Simulation summary

Au2PbP2 in #63
functional: DFT-PBEsol
lattice constant a: 3.231 Å
lattice constant b: 11.39 Å
lattice constant c: 11.20 Å
density: 10.68 g/cm³
mean distance to the nearest neighbour: 2.389 Å
shortest distance from Pb to its first shell of neighbours: 2.886 Å
lab value: a = 3.236, b = 11.371, c = 11.218 Å (X-ray diffraction, on the paper's own axes)

α-TeVO4, +3% axial strain in the [100] direction
functional: DFT-PBE
lattice constant a: 5.276 Å
lattice constant b: 4.981 Å
lattice constant c: 12.72 Å
density: 5.038 g/cm³
mean distance to the nearest neighbour: 1.862 Å
shortest distance from V to its first shell of neighbours: 1.713 Å
lab value: TeVO4 (P21/c): a = 5.099, b = 4.934, c = 12.672 Å (crystal structure determination, on the paper's own axes)

Li2Sn2C3 in R3m, at 6 GPa
functional: DFT-PBEsol
lattice constant a: 3.424 Å
lattice constant c: 27.07 Å
density: 5.207 g/cm³
mean distance to the nearest neighbour: 2.122 Å
shortest distance from Sn to its first shell of neighbours: 2.092 Å
longest distance from Sn to its first shell of neighbours: 2.182 Å

PtPd2NiSi4 in #6, (010) biaxial strain, ε = -2%
functional: DFT-PBEsol
lattice constant a: 5.331 Å
lattice constant b: 3.559 Å
lattice constant c: 5.817 Å
density: 8.710 g/cm³
mean distance to the nearest neighbour: 2.364 Å
shortest distance from Ni to its first shell of neighbours: 2.336 Å

TbVO4 in I41/amd
functional: PBE+U
lattice constant a: 7.239 Å
lattice constant c: 6.370 Å
lab value: a = 7.177, c = 6.326 Å (powder)

Li2TaNbO6 in #5, -0.5% axial strain in the [001] direction
functional: DFT-PBEsol
lattice constant a: 5.038 Å
lattice constant b: 9.596 Å
lattice constant c: 5.019 Å
density: 5.378 g/cm³
mean distance to the nearest neighbour: 1.979 Å
shortest distance from O to its first shell of neighbours: 1.948 Å

GdAl12Pb16 in #217
functional: PBE+U
lattice constant a: 11.52 Å

costibite (cobalt antimony sulfide)
functional: DFT-PBEsol
lattice constant a: 3.583 Å
lattice constant b: 4.787 Å
lattice constant c: 5.755 Å
density: 7.158 g/cm³
mean distance to the nearest neighbour: 2.316 Å
shortest distance from S to its first shell of neighbours: 2.246 Å
lab value: a = 3.608, b = 4.873, c = 5.852 Å (diffraction, on the paper's own axes), density 6.89 g/cm³ (costibite, calculated from cell, X-ray)